Computed values

GGA-PBE predicts that a substitutional magnesium impurity at the cadmium site (Mg(Cd)) (site 2 of 3) in Cd₃HgZn₂S₆ (space group Cm) (sublattice concentration 1/9) has a calculated largest eigenvalue gap in the neighborhood of the Fermi level of 0.984 eV and a calculated energy gap between occupied and unoccupied states of 0.984 eV. HSE06 hybrid DFT gives a substitutional indium impurity at the tin site (In(Sn)) in SnS₂ (space group I4₁/amd) (sublattice concentration 1/8) a calculated largest eigenvalue gap in the neighborhood of the Fermi level of 1.442 eV, a calculated energy gap between occupied and unoccupied states of 0.000 eV, a net spin magnetization integrated over the cell of 1 Bohr magnetons and a max. atomic spin moment ms of 0.119 Bohr magnetons. In experiments on undoped SnS2 (P-3m1), the band gap is 2.31 eV. PBE0 gives a neutral N interstitial in In5GaN6 (space group Pmm2) (24-atom cell) (remark: doubtful: the moment doesn't fit the electron count, so bands are partly filled on this k-mesh) a calculated largest eigenvalue gap in the neighborhood of the Fermi level of 0.218 eV, a calculated energy gap between occupied and unoccupied states of 0.000 eV, a net spin magnetization integrated over the cell of 1.5 Bohr magnetons and a max. atomic spin moment ms of 0.497 Bohr magnetons. RPBE gives a substitutional germanium impurity at the bismuth site (Ge(Bi)) in K₂AgBi (space group Cmcm) (x_Ge = 25%) a calculated largest eigenvalue gap in the neighborhood of the Fermi level of 0.235 eV and a calculated energy gap between occupied and unoccupied states of 0.199 eV. PBE0@PBE gives Cs₂Na₂TeS (space group P4mm) a calculated largest eigenvalue gap in the neighborhood of the Fermi level of 3.518 eV and a calculated energy gap between occupied and unoccupied states of 3.518 eV. GGA-PBE gives a neutral indium vacancy (V(In)) in InGaO₃ (space group R32) (40-atom simulation cell) a calculated largest eigenvalue gap in the neighborhood of the Fermi level of 1.351 eV and a calculated energy gap between occupied and unoccupied states of 0.040 eV. In experiments on undoped InGaO3 (β-Ga2O3 type, C2/m), the band gap is 3.3 eV (approximate). GGA-PBEsol gives an aluminum substitutional (Al(C)) in diamond (C) (sublattice concentration 1/54) a calculated largest eigenvalue gap in the neighborhood of the Fermi level of 3.091 eV and a calculated energy gap between occupied and unoccupied states of 0.000 eV. In experiments on undoped C (diamond, Fd-3m), the band gap is 5.5 eV (298 K). r2SCAN meta-GGA predicts that YTaO₄ (space group P2₁) has a calculated largest eigenvalue gap in the neighborhood of the Fermi level of 3.626 eV and a calculated energy gap between occupied and unoccupied states of 3.626 eV. In experiments on YTaO4 (phase not stated), the optical gap is 5.0 eV (luminescence excitation spectrum). HSE06 hybrid DFT gives Mo₃SSe₄Te (space group Cm) a calculated largest eigenvalue gap in the neighborhood of the Fermi level of 1.218 eV and a calculated energy gap between occupied and unoccupied states of 1.218 eV. DFT-LDA predicts that a substitutional zinc impurity at the aluminum site (Zn(Al)) in In₂GaAlO₆ (space group P6̄m2) (sublattice concentration 1/4) has a calculated largest eigenvalue gap in the neighborhood of the Fermi level of 1.767 eV and a calculated energy gap between occupied and unoccupied states of 0.000 eV. PBE0@PBE gives Ga₅P₄As (space group Cm) a calculated largest eigenvalue gap in the neighborhood of the Fermi level of 2.803 eV and a calculated energy gap between occupied and unoccupied states of 2.803 eV. Experiment gives GaP0.8As0.2 (alloy, F-43m) a band gap of 2.06 eV (polycrystal, indirect, photovoltaic and luminescence). HSE06@PBE predicts that a neutral gallium-on-indium antisite defect (Ga(In)) in InGaS₂ (space group R3m) (28-atom simulation cell) has a calculated largest eigenvalue gap in the neighborhood of the Fermi level of 1.755 eV and a calculated energy gap between occupied and unoccupied states of 1.755 eV. PBE+D3(BJ) gives a neutral gallium vacancy (V(Ga)) (site 4 of 4) in Ga₄SeS₃ (space group Pm) (32-atom simulation cell) a calculated largest eigenvalue gap in the neighborhood of the Fermi level of 1.333 eV and a calculated energy gap between occupied and unoccupied states of 0.000 eV. r2SCAN+rVV10 gives rock-salt PbSe (space group Fm3̄m) a calculated largest eigenvalue gap in the neighborhood of the Fermi level of 0.564 eV and a calculated energy gap between occupied and unoccupied states of 0.564 eV. Measurements on it find a band gap of 0.27 eV (approximate). r2SCAN meta-GGA gives GaAlPAs (space group P3m1) a calculated largest eigenvalue gap in the neighborhood of the Fermi level of 1.516 eV and a calculated energy gap between occupied and unoccupied states of 1.516 eV. r2SCAN meta-GGA predicts that neutral interstitial germanium (Geᵢ) in GeSi₃ (space group R3m) (biaxial ε∥ = +1% in (0001) ({111} in cubic indices), 52 atoms/cell) has a calculated largest eigenvalue gap in the neighborhood of the Fermi level of 0.678 eV and a calculated energy gap between occupied and unoccupied states of 0.000 eV. r2SCAN meta-GGA gives a substitutional phosphorus impurity at the arsenic site (P(As)) in AlAs (sublattice concentration 1/16) a calculated largest eigenvalue gap in the neighborhood of the Fermi level of 1.772 eV and a calculated energy gap between occupied and unoccupied states of 1.772 eV. Measurements on undoped AlAs (F-43m) find a band gap of 2.23 eV. GGA-PBE predicts that a neutral phosphorus vacancy (V(P)) in In₂PAs (space group R3m) (biaxial ε∥ = +3% in (0001) ({111} in cubic indices), 28 atoms/cell) has a calculated largest eigenvalue gap in the neighborhood of the Fermi level of 0.613 eV and a calculated energy gap between occupied and unoccupied states of 0.000 eV. rev-vdW-DF2 predicts that a substitutional chlorine impurity at the sulfur site (Cl(S)) in Ge₂SSe (space group Pmn2₁) (x_Cl = 12.5%) has a calculated largest eigenvalue gap in the neighborhood of the Fermi level of 0.570 eV and a calculated energy gap between occupied and unoccupied states of 0.000 eV. When undoped Ge2SSe (alloy, Pnma) is measured, the band gap is 1.38 eV (polarised absorption and photoreflectance). LAK predicts that a neutral oxygen vacancy (V(O)) (next to 2 Sc and 1 Ta) in ScTaO₄ (space group Cmmm) (24-atom simulation cell) has a calculated largest eigenvalue gap in the neighborhood of the Fermi level of 2.998 eV and a calculated energy gap between occupied and unoccupied states of 0.000 eV. HSE06 hybrid DFT gives an aluminum substitutional (Al(Si)) in Si (x_Al = 1.85%) a calculated largest eigenvalue gap in the neighborhood of the Fermi level of 0.876 eV, a calculated energy gap between occupied and unoccupied states of 0.000 eV, a net spin magnetization integrated over the cell of 1 Bohr magnetons and a max. atomic spin moment ms of 0.028 Bohr magnetons. In the lab, undoped Si (Fd-3m) shows a band gap of 1.09 eV (300 K, thermal gap). GGA-PBEsol predicts that a substitutional boron impurity at the silicon site (B(Si)) (site 1 of 2) in HfSnSi₂O₈ (space group I4̄m2) (sublattice concentration 1/6) has a calculated largest eigenvalue gap in the neighborhood of the Fermi level of 2.541 eV and a calculated energy gap between occupied and unoccupied states of 0.132 eV. HSE06@PBE predicts that GaP (remark: doubtful: the k-points may have missed a band edge, or a crossing of bands) has a calculated largest eigenvalue gap in the neighborhood of the Fermi level of 2.283 eV and a calculated energy gap between occupied and unoccupied states of 2.283 eV. As measured, it has a band gap of 2.25 eV (p-type). DFT-LDA gives SnSiO4 (space group P-421m) a calculated largest eigenvalue gap in the neighborhood of the Fermi level of 2.236 eV and a calculated energy gap between occupied and unoccupied states of 2.236 eV.